Computed values

Compound	Space group	System	Method	Remark	Result	experimental value
rhombohedral RuLaBa2O6	R-3, no. 148	-	HSE06@PBE	-	largest spin moment on one atom 1.997 μB	RuLaBa2O6 (P-1): ordered moment 1.96 μB (powder, for Ru, neutron diffraction)
cubic FeMnSr2O6	Fm-3m, no. 225	at 5 GPa	PBEsol	-	largest spin moment on one atom 2.877 μB	-
monoclinic ZrCo2K2O6	C2/m, no. 12	-	PBE+U	-	largest spin moment on one atom 2.900 μB	-
rhombohedral Al3Zn2Fe	R-3c, no. 167	-	PBE	-	largest spin moment on one atom 0.670 μB	-
orthorhombic CoCs2SiO4	Cmc2_1, no. 36	spin-polarized, FM	PBEsol	-	largest spin moment on one atom 2.447 μB	-
monoclinic VTi3O8	Cm, no. 8	-	mBJ	-	largest spin moment on one atom 0.896 μB	-
monoclinic TiNb3O8	C2/m, no. 12	-	PBE	doubtful	largest spin moment on one atom 0.209 μB	-
monoclinic MnHgTe2	Cm, no. 8	-	PBE+U	-	largest spin moment on one atom 4.567 μB	-
tetragonal TiScLa2O6	P4/mmm, no. 123	-	PBE	doubtful	largest spin moment on one atom 0.280 μB	-
Ba3CoRhO6	C2/c	-	r2SCAN	-	largest spin moment on one atom 2.760 μB	-
rhombohedral FeCu5F8	R-3m, no. 166	-	PBE+U	-	largest spin moment on one atom 4.350 μB	-
cubic Tl23Gd6B	Fm-3m, no. 225	-	PBE+U	-	largest spin moment on one atom 7.030 μB	-
hexagonal VRbCl3	P6_3/mmc, no. 194	-	PBEsol	doubtful: the run may have ended in a false, metastable or unconverged electronic or spin state	largest spin moment on one atom 2.141 μB	ordered moment 2.31 μB (for V, neutron diffraction)
monoclinic VGaTe4	P2/m, no. 10	-	HSE06	-	largest spin moment on one atom 1.879 μB	-
Gd4CoAl	F-43m	-	PBE+U	-	largest spin moment on one atom 7.060 μB	-
Ni4SnGeO8	F-43m	-	PBE+U	-	largest spin moment on one atom 1.780 μB	-
Bi2FeAlO6	P4/mmm	at 8 GPa	HSE06	doubtful	largest spin moment on one atom 0.854 μB	-
monoclinic ZnCo7O8	Cm, no. 8	-	r2SCAN	-	largest spin moment on one atom 2.570 μB	-
tetragonal ErS2	P4/nmm, no. 129	-	LDA+U	-	largest spin moment on one atom 2.875 μB	-
rhombohedral V2Cd2BaO8	R-3, no. 148	-	PBE+U	-	largest spin moment on one atom 0.000 μB	-
monoclinic CuK2F4	C2/m, no. 12	-	r2SCAN	-	largest spin moment on one atom 0.761 μB	-
trigonal Mn5MgS3Se3	P3m1, no. 156	(10-10) in-plane biaxial strain of +3%, no out-of-plane cell relaxation	PBE	-	largest spin moment on one atom 4.427 μB; energy relative to the unstrained cell 14.95 meV/atom; mean in-plane stress, positive in tension 3.209 GPa	-
rhombohedral HfFe2SrO6	R3, no. 146	(0001) biaxial strain, ε = +3%	r2SCAN	-	largest spin moment on one atom 3.987 μB; mean in-plane stress, positive in tension 9.742 GPa	-
MnI2	-	freestanding sheet	HSE06	-	largest spin moment on one atom 4.644 μB	-
triclinic Ag2Fe5Na6O10	P1, no. 1	-	r2SCAN	-	largest spin moment on one atom 3.640 μB	-
FeGeSiO6	P2	-	PBEsol	-	largest spin moment on one atom 3.010 μB	-
Hf2NbTiO8	Pmm2	-	WC	-	largest spin moment on one atom 0.506 μB	-
hexagonal Ni16Y4B3C	P-6m2, no. 187	-	PBE	-	largest spin moment on one atom 0.000 μB	-
MnGeS2	Pmmm	-	HSE06	-	largest spin moment on one atom 4.417 μB	-
monoclinic GaMnCa2F9	P2_1, no. 4	-	r2SCAN	-	largest spin moment on one atom 4.620 μB	-
orthorhombic V4CaBa3O12	Pmmm, no. 47	-	PBE+U	-	largest spin moment on one atom 1.200 μB	-
rhombohedral TiYO3	R3c, no. 161	-	HSE06	-	largest spin moment on one atom 0.654 μB	TiYO3 (Pnma): ordered moment 0.753 μB (for Ti, 2 K, neutron powder diffraction)